DFT results

YMg₄Pd (Cmcm, orthorhombic) | r2SCAN+rVV10, harmonic | r2SCAN frequency of the lowest optical mode at Γ (negative values denote imaginary frequencies) 80 cm^-1 | r2SCAN maximum zone-center phonon frequency without the nonanalytic correction 290 cm^-1 | lowest r2SCAN phonon frequency at zone-boundary points q = G/2 (negative if imaginary) -35 cm^-1 | phonon ω_min (r2SCAN, negative if imaginary, else 0) -35 cm^-1 | maximum phonon frequency (r2SCAN) 293 cm^-1
spinel MgGa₂O₄ (Fd3̄m, cubic) | r2SCAN+rVV10 | average volume per atom 10.3 Å^3/atom
iseite (Mn₂Mo₃O₈) | HSE06 hybrid DFT | calculated band gap Eg 2.41 eV
La₃V₂N₆ (I4/mmm, tetragonal) | r2SCAN meta-GGA | relative area of the {001} form in the equilibrium morphology 37.1 %
CsGaP (C2/m, monoclinic) | derived from HSE06, and from the study of doping limits (r2SCAN, against HSE06's band edges) | separation of the n-type and p-type Fermi-level pinning energies 1.31 eV
LaAgTiO₄ (P4/nmm, tetragonal) | HSEsol | average volume per atom 12.9 Å^3/atom [measured: volume 13.31 Å³/atom (diffraction)]
Pt₂CuSn₄ (R3̄m, rhombohedral) | r2SCAN+rVV10 | ρ 10.69 g/cm3 | energy relative to the most stable decomposition products 9 meV/atom | atomization energy per atom 4.70 eV atom⁻¹ | N(EF) 0.33 per eV per atom
Pd₄Cu₅ (I4/mmm, tetragonal) | r2SCAN meta-GGA | ρ 10.44 g/cm3 | energy relative to the most stable decomposition products 42 meV/atom | atomization energy per atom 4.07 eV atom⁻¹ | N(EF) 0.48 per eV per atom